r²SCAN+U predicts that Ca2CrTaO6 in P21/c has a net spin moment of 0.0 μB per atom. hybrid DFT (HSE06) predicts that La<sub>8</sub>GaAl<sub>7</sub>O<sub>24</sub> in R-3, No. 148 has a net spin moment of 0.0 μB per atom. HSE06+D3 predicts that HoIn<sub>7</sub>Sb<sub>24</sub>S<sub>48</sub> in Cm, No. 8 (remark: 4f moments left out) has a net spin moment of 0.0 μB per atom. r²SCANh gives KNbS<sub>2</sub> in P6<sub>3</sub>/mmc, No. 194 a net spin moment of 0.0 μB per atom. DFT (r2SCAN) gives BaCu2Se2 in I4/mmm a net spin moment of 0.0 μB per atom. r²SCAN+rVV10 gives RbCu<sub>5</sub>S<sub>3</sub> in Pmma, No. 51 a net spin moment of 0.0 μB per atom. DFT (r2SCAN) predicts that Hf3N2 in P63mc has a net spin moment of 0.0 μB per atom. r²SCAN+rVV10 predicts that TiTe<sub>3</sub> in P2<sub>1</sub>/m, No. 11 has a net spin moment of 0.0 μB per atom. DFT (r2SCAN) predicts that GaGeTe in R-3m has a net spin moment of 0.0 μB per atom. r²SCAN0 gives Y8Al7CrO24 in P-1 (remark: the magnetic order is undecided) a net spin moment of 0.1 μB per atom. DFT (PBEsol) gives skutterudite CeRu₄Sb₁₂ a net spin moment of 0.0 μB per atom. optB88-vdW gives KTl<sub>2</sub>CuO<sub>2</sub> in Pnnm, No. 58 a net spin moment of 0.0 μB per atom. hybrid DFT (HSE06) gives AgGeSiP3 in Cc a net spin moment of 0.0 μB per atom. DFT (r2SCAN) gives ZnNi<sub>2</sub>O<sub>4</sub> in I4<sub>1</sub>/a, No. 88 a net spin moment of 0.3 μB per atom. DFT (r2SCAN) gives Ag<sub>6</sub>InSb in Pmm2, No. 25 a net spin moment of 0.0 μB per atom. r²SCANh gives HfBe8Sn7As16 in I-4 a net spin moment of 0.0 μB per atom. DFT (r2SCAN) gives Sr<sub>2</sub>Rh<sub>3</sub>Ge in R-3m, No. 166 a net spin moment of 0.0 μB per atom. r²SCAN+rVV10 gives ReSb<sub>7</sub>Te<sub>16</sub>F<sub>48</sub> in P1, No. 1 (remark: the magnetic order is undecided) a net spin moment of 0.0 μB per atom. DFT (r2SCAN) gives Sc2TiRe3 in R-3m a net spin moment of 0.0 μB per atom. DFT (r2SCAN) gives 4H-Ag a net spin moment of 0.0 μB per atom. DFT (r2SCAN) predicts that Sc<sub>4</sub>Pd<sub>3</sub>In in R-3m, No. 166 has a net spin moment of 0.0 μB per atom. optB86b-vdW gives tetradymite-type Bi2Te2Se in R-3m a net spin moment of 0.0 μB per atom. r²SCAN+rVV10 predicts that TeSe3O in P1 has a net spin moment of 0.0 μB per atom. r²SCAN+rVV10 predicts that AgCTeO<sub>3</sub>F<sub>3</sub> in R-3, No. 148 has a net spin moment of 0.0 μB per atom. r²SCAN+rVV10 predicts that Tl<sub>2</sub>ThSe<sub>3</sub> in P2<sub>1</sub>/m, No. 11 has a net spin moment of 0.0 μB per atom. r²SCANh gives Zn32PoO16S15 in I-4 a net spin moment of 0.0 μB per atom. DFT (r2SCAN) predicts that Hf<sub>5</sub>Hg<sub>3</sub> in I4/mcm, No. 140 (remark: the magnetic order is undecided) has a net spin moment of 0.2 μB per atom. DFT (r2SCAN) gives Ti16Sn3VO40 in P1 a net spin moment of 0.0 μB per atom. OFR2 gives Hf5Ge4 in Pnma a net spin moment of 0.0 μB per atom. DFT (PBEsol) gives Ti4Cr2Ge5 in Ibam a net spin moment of 0.0 μB per atom. DFT (r2SCAN) predicts that CrNb<sub>3</sub>S<sub>6</sub> in P6<sub>3</sub>22, No. 182 has a net spin moment of 0.3 μB per atom. Measurements on it find a saturation moment per atom of 0.29 μB (sqrt3 x sqrt3 Cr-intercalated 2H-NbS2, 4.2 K, M(H) magnetometry). DFT (r2SCAN) predicts that Sr<sub>2</sub>InGe<sub>3</sub> in P3m1, No. 156 has a net spin moment of 0.0 μB per atom.